Q: What does PET-OMat-S (machine-learned potential) give for orthorhombic Al₂In₂PAsSb₂ [Fmm2] (-2% uniaxial strain along [100])?
A: The lowest ω_opt(Γ) (< 0 if imaginary) is 54.80 1/cm.

Q: What does DFT-PBEsol give for tetragonal ordered AlAs₀.₅Sb₀.₅ [I4̄2d] (-1.2% biaxial strain in the (001) plane)?
A: The lowest ω_opt(Γ) (< 0 if imaginary) is 70.65 1/cm, the Tr(κL)/3 at 300 K is 29.53 W/m-K, the basal-plane (⊥ c) lattice thermal conductivity at T = 300 K is 29.68 W/m-K, the lattice thermal conductivity κL along c at 300 K is 29.22 W/m-K and the mean κ_lat of the monoisotopic crystal at T = 300 K is 29.96 W/m-K.

Task: estimate the r²SCAN+SOC result for orthorhombic InGa₂SbAs₄ [Pmm2] (remark: doubtful: it includes the strain energy of another functional's geometry).
Answer: formation energy from the elements -0.14 eV per atom

Q: What does DFT-r2SCAN give for monoclinic InAl₂NSb₂ [Cm] (on the lattice of InGa2NSb2)?
A: The DOS within ~0.2 eV of EF is 0.152 states/eV per atom.

Task: estimate the DFT-r2SCAN result for tetragonal Sn₄Te₅ [I4/m] (remark: without LO-TO splitting).
Answer: highest optical phonon frequency at Γ 121 1/cm

Q: What does OFR2 give for marcasite-type NiSe₂ [Pnnm]?
A: The DOS within ~0.2 eV of EF is 0.613 states/eV per atom.

Task: estimate the DFT-PBEsol result for tetragonal Sc₂HfAu [P4/mmm] (on the lattice of Sc2HfCu).
Answer: DOS within ~0.2 eV of EF 0.974 states/eV per atom and mean magnitude of the group velocity on the Fermi surface 3.094 10⁵ m/s

Q: What does TM give for orthorhombic ZrTiPbO₂ [Cmcm] (remark: doubtful)?
A: The V/N is 15.5 Å^3/atom.

Task: estimate the vdW-DF-C09 result for orthorhombic Ta₂ZrTiN₄ [Cmmm] (remark: doubtful: it includes the strain energy of another functional's geometry).
Answer: formation energy from the elements -1.85 eV per atom

Task: estimate the DFT-PBEsol result for tetragonal Cu₂InAlTe₄ [I4̄].
Answer: Debye temperature from elastic constants 219.1 K

Q: What does DFT-HSE06 give for rhombohedral In₂Al₅P₇ [R3m]?
A: The calculated direct gap Eg,dir is 2.794 eV.

Q: What does DFT-HSE06 give for Ba3Ca3Bi2SbH3 [R32]?
A: The formation energy from the elements is -0.89 eV per atom.

Task: estimate the DFT-r2SCAN result for orthorhombic Ti₃GaC [Cmcm] (-2.4% uniaxial strain along [001]).
Answer: lowest ω_opt(Γ) (< 0 if imaginary) 140.8 1/cm

Q: What does sX-LDA give for tetragonal PbSnSe₂ [P4/mmm] (-1.6% biaxial strain in the (001) plane)?
A: The V/N is 26.5 Å^3/atom.

Q: What does DFT-r2SCAN give for monoclinic PbZn₃TeSe₃ [Pm]?
A: The conduction-band effective mass is 0.31 m₀.

Task: estimate the r²SCAN-L result for tetragonal VPt [P4/mmm] (-1% uniaxial strain along [001]).
Answer: V/N 14.2 Å^3/atom
As measured, unstrained VPt (P4/mmm) has a volume of 14.08 Å³/atom (diffraction).

Q: What does rVV10 give for trigonal ordered WS₁.₂₅Se₀.₇₅ [P3m1] (at 1 GPa)?
A: The lowest ω_opt(Γ) (< 0 if imaginary) is 17.61 1/cm.

Task: estimate the PET-OMat-S (machine-learned potential) result for Hf4PbSiAs6 [I-42m].
Answer: formation energy from the elements -0.55 eV per atom

Task: estimate the DFT-r2SCAN result for Nb2CrFe [Fm-3m].
Answer: lowest ω_opt(Γ) (< 0 if imaginary) 230.0 1/cm

Task: estimate the DFT-PBEsol result for monoclinic Mg₄ZnS₂SeTe₂ [Cm] (remark: doubtful).
Answer: hole effective mass (harmonic mean over directions) 0.634 m₀

Q: What does DFT-HSE06 give for hexagonal Sc₂WB₆ [P6/mmm] (remark: doubtful: it includes the strain energy of another functional's geometry)?
A: The formation energy from the elements is -0.83 eV per atom.

Task: estimate the DFT-PBEsol result for orthorhombic InAl₃P₃Sb [Amm2] (on the lattice of GaAl3P3Sb).
Answer: lowest ω_opt(Γ) (< 0 if imaginary) -34.95 1/cm

Q: What does TPSS give for cubic K₂Pt [Fm3̄m]?
A: The calculated Eg is 1.36 eV.

Q: What does SG4 give for orthorhombic MgGa₂O₄ [Cmcm] (remark: without LO-TO splitting)?
A: The highest optical phonon frequency at Γ is 695 1/cm.
When MgGa2O4 (alloy, Fd-3m) is measured, the highest zone-centre phonon is 752.2 cm⁻¹ (Raman).

Q: What does DFT-r2SCAN give for tetragonal IrRh₃ [I4/mmm]?
A: The a-axis length is 3.808 Å, the cell parameter along the c axis is 7.623 Å, the density is 15.05 g/cm³ and the mean NN distance is 2.693 Å.

Task: estimate the DFT-r2SCAN result for Nb2IrPt5 [I4/mmm] (-2% uniaxial strain along [100]).
Answer: calculated Eg 0.00 eV

Task: estimate the GFN1-xTB (tight binding) result for trigonal Mo₄S₂Se₅Te [P3m1] (remark: doubtful: it relaxed to a cell whose proportions differ from the given one's by over 8%; without LO-TO splitting).
Answer: highest optical phonon frequency at Γ 312 1/cm

Task: estimate the DFT-HSE06 result for rhombohedral Y₂Au₃Zn [R3̄m].
Answer: V/N 20.6 Å^3/atom

Q: What does DFT-HSE06 give for Ir3Ru [Pm-3m]?
A: The V/N is 13.8 Å^3/atom.

Task: estimate the DFT-r2SCAN result for rhombohedral BeZn₄S₄Te [R3m] (-2.4% uniaxial strain along [11-20]).
Answer: lowest ω_opt(Γ) (< 0 if imaginary) 37.12 1/cm

Q: What does HSEsol give for monoclinic ordered Si₀.₅Sn₀.₂₅Ge₀.₂₅ [Cc]?
A: The calculated Eg is 0.88 eV.

Task: estimate the PET-OMat-S (machine-learned potential) result for cubic Sr₄Ag [Pm3̄m].
Answer: lowest ω_opt(Γ) (< 0 if imaginary) 38.36 1/cm